Calculated properties

Q: What does PET-MAD-S 1.6 (machine-learned potential) give for filled skutterudite LaRu4P12 (biaxial ε∥ = -1.5%, (001) plane)?
A: The E_strained − E_unstrained is 6.775 meV atom⁻¹ and the average in-plane stress (tensile positive) is -4.792 GPa.

Task: estimate the r²SCAN result for a sheet of HfSnSe4 (on the lattice of HfSnS4).
Answer: ⟨dNN⟩ 2.654 Å, separation of the outermost nuclei along the surface normal 3.252 Å and mean bond length between the Se site and its 3 nearest neighbours 2.669 Å

Q: What does PBE give for LaNbO4 [I41/a] (+2% biaxial strain in the (001) plane) (remark: doubtful)?
A: The harmonic average of the effective mass of holes over crystal directions is 2.453 m0.

Q: What does PBEsol give for Ga2AlNAs2 [I-4m2]?
A: The D_calc is 4.966 g/cm³, the ⟨dNN⟩ is 2.247 Å, the a is 3.744 Å, the unit-cell parameter c is 15.76 Å and the mean bond length between the N site and its 4 nearest neighbours is 2.097 Å.

Q: What does PBE give for Nb4CN3 [Pm-3m]?
A: The cell volume per atom is 10.9 Å³/atom.

Q: What does r²SCAN+rVV10 give for MoOs2Al [Fm-3m]?
A: The cell volume per atom is 14.2 Å³/atom.

Q: What does PBEsol give for GeTe [Fm-3m] (cell parameters taken from MnTe)?
A: The Voigt-Reuss-Hill Poisson ratio ν_VRH is 0.297.
As measured, unstrained GeTe (rhombohedral, R3m) has a Poisson's ratio of 0.25 (ceramic, 300 K, derived from ultrasonic sound velocities).

Task: estimate the PBEsol result for NiAs-type PtBi [P63/mmc].
Answer: C33 232.0 GPa, C44 34.82 GPa, Voigt-Reuss-Hill Poisson ratio ν_VRH 0.378, polycrystalline longitudinal sound velocity 3.361 km s⁻¹, polycrystalline transverse sound velocity 1.491 km s⁻¹ and Debye temperature ΘD from the average sound velocity 177.1 K
In experiments on PtBi (P63/mmc), the Debye temperature is 157.6 K (single crystal, calorimetric, T^3 term of the low-temperature heat capacity in 0.1 T).

Q: What does PBEsol give for Rb2GeSe3 [C2/m] (biaxial ε∥ = +1.5%, (001) plane)?
A: The electron effective mass is 0.97 m0.

Q: What does PBE give for Pb4ZnS2Te3 [Cm]?
A: The formation energy per atom is -0.39 eV per atom.

Q: What does PBE+D3(BJ) give for AuSbSSe [R3m]?
A: The average DOS within approximately ±0.2 eV of the Fermi level is 0.695 states/eV per atom and the average band velocity magnitude at EF is 4.133 10⁵ m/s.

Q: What does r²SCAN give for NbMoNi6 [P-6m2] (remark: doubtful: it includes the strain energy of another functional's geometry)?
A: The formation energy per atom is -0.13 eV per atom.

Q: What does PBE give for C11b Cr2Al (uniaxial [110] strain of +1%)?
A: The cell volume per atom is 12.6 Å³/atom.

Q: What does PBEsol give for Ni4AgCuSn2 [Pm] (applied [001]–[010] shear of +4.5%)?
A: The ⟨dNN⟩ is 2.561 Å, the shortest bond length from Sn to its first coordination sphere is 2.578 Å and the first-shell Sn bond distance (max.) is 2.820 Å.

Task: estimate the LDA result for Pt2In [P63/mmc] (pressure: 20 GPa).
Answer: average DOS within approximately ±0.2 eV of the Fermi level 0.286 states/eV per atom

Q: What does vdW-DF-C09 give for AgIn [Pm-3m]?
A: The average DOS within approximately ±0.2 eV of the Fermi level is 0.387 states/eV per atom, the average band velocity magnitude at EF is 12.08 10⁵ m/s, the C11 is 64.07 GPa, the C12 is 79.44 GPa and the C44 is 8.85 GPa.